| Compound | Symmetry | Case | Theory | Result | observed |
|---|---|---|---|---|---|
| orthorhombic FeNiB | Fmmm | - | GGA-PBE | formation energy -0.2 eV/atom | - |
| TiO$_{2}$-II | - | -1% isotropic strain within the (001) plane | GFN1-xTB (tight binding) | volume 9 Å³/atom | unstrained TiO2 (P42/mnm): volume 10.40 Å³/atom (diffraction) |
| ZrSiO4 | F-43m | - | GGA-PBE | static dielectric constant 4 | ZrSiO4 (phase not stated): static permittivity 12.6 (at 1 MHz) |
| rock-salt LaN | Fm-3m | +4.5% shear strain between [110] and [001] | DFT-LDA | energy relative to the unstrained cell 8.465 meV/atom; shear stress 3.353 GPa | - |